First-principles data

Formula; Symmetry; System; Theory; Result; experiment
fcc Sn; -; -; r2SCAN meta-GGA; theoretical band gap 0.00 eV; Sn (Fd-3m): band gap 0 eV (at an unstated temperature)
Pt4SiGe3; Pm, #6; (100) in-plane biaxial strain of -0.5%; PET-MAD-S 1.6 (machine-learned potential); volume 16.1 Å³ per atom; -